[rigid-ion Morse (force field)] hexagonal GeO₂, -2% uniaxial strain along [0001]: volume = 16.2 Å³ per atom [observed: unstrained GeO2 (P3121): volume = 13.54 Å³/atom (298 K, diffraction)]
[rev-vdW-DF2] monoclinic PtSe₂ (space group P2₁/c): volume = 22.1 Å³ per atom [observed: PtSe2 (P-3m1): volume = 20.18 Å³/atom (diffraction)]
[r²SCAN] enargite-type Cu₃PSe₄, -3% biaxial strain in the (001) plane: volume = 19.6 Å³ per atom [observed: unstrained Cu3PSe4 (Pmn21): volume = 20.45 Å³/atom (diffraction)]
[SOGGA] tetragonal V₂Al (space group I4/mmm): volume = 13.8 Å³ per atom